Computed values

Task: estimate the HSE06 result for Cu₂O₂Sr (I4₁/amd, No. 141).
Answer: volume 15 Å³ per atom

Task: estimate the revTPSS result for spinel CuRh₂S₄ (Fd3̄m, No. 227).
Answer: formation energy -0.4 eV per atom

Task: estimate the r²SCAN result for delafossite CuFeO₂ (R3̄m, No. 166).
Answer: volume 11 Å³ per atom
Measurements on CuFeO2 (R-3m) find a volume of 11.41 Å³/atom (diffraction).

Q: What does B3LYP give for D8m Cr₅Si₃?
A: The magnetic moment is 0.1 μB per atom.